Computed values

compound & symmetry & experimental value & theory & result \\
\hline
ThO2 & Fm-3m & a = 5.597 Å (cubic) & rev-vdW-DF2 & a-axis lattice constant 5.599 Å \\
AlN & F-43m & a = 4.38 Å (zincblende, 298 K) & LDA & a-axis lattice constant 4.342 Å \\
CaBi2 & Cmcm & a = 4.721, c = 4.619 Å (ZrSi2-type orthorhombic, 273 K, Cmcm setting, powder X-ray diffraction, on the paper's own axes) & MS2 & a-axis lattice constant 4.757 Å; lattice constant b 16.885 Å; lattice parameter c 4.506 Å \\
Ba2SmInSe5 & Cmc2_1 & a = 4.287, b = 18.805, c = 13.25 Å (153 K, diffraction, on the paper's own axes) & PBE & a-axis lattice constant 4.333 Å; lattice constant b 19.268 Å; lattice parameter c 13.450 Å \\
perovskite KNiF3 & - & a = 4.012 Å & RPBE & a-axis lattice constant 4.145 Å \\
HoAu2 & I4/mmm & a = 3.675 Å (C11 type) & PBE+D3 & a-axis lattice constant 3.673 Å; lattice parameter c 8.950 Å \\
zinc-blende HgSe & F-43m & a = 6.08 Å & PBEsol & a-axis lattice constant 6.133 Å \\
HfAu & P4/nmm & a = 3.46 Å (TiCu type (B11)) & rev-vdW-DF2 & a-axis lattice constant 3.485 Å; lattice parameter c 6.317 Å \\
MnP-type IrSi & Pnma & a = 5.558, b = 3.211, c = 6.273 Å (diffraction, on the paper's own axes) & r2SCAN & a-axis lattice constant 5.539 Å; lattice parameter c 6.256 Å \\
B2 ScCu & - & a = 3.256 Å (CsCl type, 298 K) & rev-vdW-DF2 & a-axis lattice constant 3.233 Å \\
β-pyrochlore CsOs2O6 & - & a = 10.149 Å (β-pyrochlore) & vdW-DF2 & a-axis lattice constant 10.408 Å \\
C49 ZrSi2 & - & a = 3.698, b = 14.761, c = 3.665 Å (X-ray powder diffraction, on the paper's own axes) & HSE06 & a-axis lattice constant 3.688 Å; lattice constant b 14.743 Å; lattice parameter c 3.652 Å \\